Experiment gives WS2 (single layer, P63/mmc) a hole mass of 0.4 m_e (monolayer, film, 110 K, ARPES).
Task: estimate the rev-vdW-DF2 result for 2H-tungsten disulfide.
Answer: hole effective mass (harmonic mean over directions) 0.686 m_e

Task: estimate the LDA result for K$_4$OBr$_2$ (space group I4/mmm).
Answer: formation energy -1.73 eV atom⁻¹

Q: What does rev-vdW-DF2 give for the ZrTiPdIn(110) surface (space group P4mm) (10.6 Å thick)?
A: The work function is 4.23 eV.

Q: What does r²SCAN give for RbAlS2 (space group C2)?
A: The calculated largest E$_g$ near the Fermi energy is 3.861 eV and the calculated E$_{LUMO}$ − E$_{HOMO}$ is 3.861 eV.

Q: What does EAM (force field) give for the TiMo(010) surface (space group Pmmn) (4.4 Å thick)?
A: The surface energy is 1.72 J m⁻².

Task: estimate the HSE06 result for a nickel-for-cobalt substitution in SrCo$_2$Al$_9$ (space group P6/mmm) (1/4 substitution).
Answer: electronic density of states near the Fermi level (within about 0.4 eV) 0.156 states/eV per atom

Task: estimate the v2-sregTM result for an iodine-for-sulfur substitution (site 2 of 7) in Ag$_4$HgGe$_2$S$_7$ (space group Cc) (1/14 substitution).
Answer: calculated largest E$_g$ near the Fermi energy 0.456 eV and calculated E$_{LUMO}$ − E$_{HOMO}$ 0.000 eV

Task: estimate the r²SCAN result for Sr2PtSn6 (space group P-3m1).
Answer: volume 27.0 A^3/atom

Q: What does r2SCAN+D3(BJ) give for a sheet of Mo2Se3Te (space group P2/m) (1 layer) (remark: doubtful)?
A: The EA is 4.17 eV.

Q: What does PBEsol give for a tantalum-for-scandium substitution in ScHfIr$_2$ (space group P4/mmm) (1/8 substitution)?
A: The substitution energy is 1.56 eV.

Q: What does PBEsol give for a calcium-for-strontium substitution (4-fold site) in SrHfO$_3$ (strontium hafnate) (space group Cmcm) (1/8 substitution)?
A: The substitution energy is 0.12 eV.

Q: What does PET-OMat-S (machine-learned potential) give for a neutral missing silicon atom (site 4 of 7) in Sn$_2$Ge$_3$Si$_7$ (space group Pm) (vs. pure elements, 24 atoms/cell)?
A: The formation enthalpy is 2.02 eV.

Q: What does HSE06 give for neutral antisite aluminum on the phosphorus sublattice (site 3 of 4) in Ga$_3$AlN$_2$P$_2$ (space group P1) (vs. pure elements, 32 atoms/cell) (remark: doubtful)?
A: The formation enthalpy is 2.87 eV.

Q: What does r²SCAN give for the IrAl$_3$(001) surface (space group Cmcm) (4.2 Å thick)?
A: The work function is 4.42 eV.

Q: What does HSEsol give for Ti$_4$NbCN$_4$ (space group R-3m)?
A: The electronic density of states near the Fermi level (within about 0.4 eV) is 0.294 states/eV per atom.

Q: What does r²SCAN give for YCuMnTe3 (space group Cmcm)?
A: The electronic density of states near the Fermi level (within about 0.4 eV) is 0.088 states/eV per atom, the spin polarisation near the Fermi level is 27.46 % and the maximum local spin moment is 4.394 μB.

Q: What does PBEsol give for Zr$_4$RuRh$_3$ (space group Amm2)?
A: The bulk modulus is 182 GPa.

Q: What does HSE06 give for Ge$_2$SbSe$_3$ (space group P-1)?
A: The electronic density of states near the Fermi level (within about 0.4 eV) is 0.185 states/eV per atom.

Task: estimate the r²SCAN result for CaY$_3$ (space group P6$_3$/mmc).
Answer: volume 34.9 A^3/atom

Q: What does HSE06 give for the BaSrCdPBi(100) surface (space group Cmc2$_1$) (9.2 Å thick)?
A: The calculated direct band gap is 0.825 eV.

As measured, Bi (α-As type, R-3m) has a work function of 4.3 eV.
Task: estimate the PBEsol result for the (0001) surface of Bi (space group P63/mmc) (10.4 Å film).
Answer: work function 3.99 eV

Task: estimate the BEEF-vdW result for a silver-for-niobium substitution in δ′-niobium nitride (1/18 substitution).
Answer: electronic density of states near the Fermi level (within about 0.4 eV) 0.268 states/eV per atom

Q: What does r²SCAN give for N substituting for O (site 2 of 2) in TiSn2O6 (space group P42/mnm) (1 in 24)?
A: The net magnetic moment of the simulation cell (spin only) is 1 μB and the maximum local spin moment is 0.755 μB.

Task: estimate the HSEsol result for the (100) surface of SrRhSn (space group P4/nmm) (9.0 Å film).
Answer: electronic density of states near the Fermi level (within about 0.2 eV) 0.338 states/eV per atom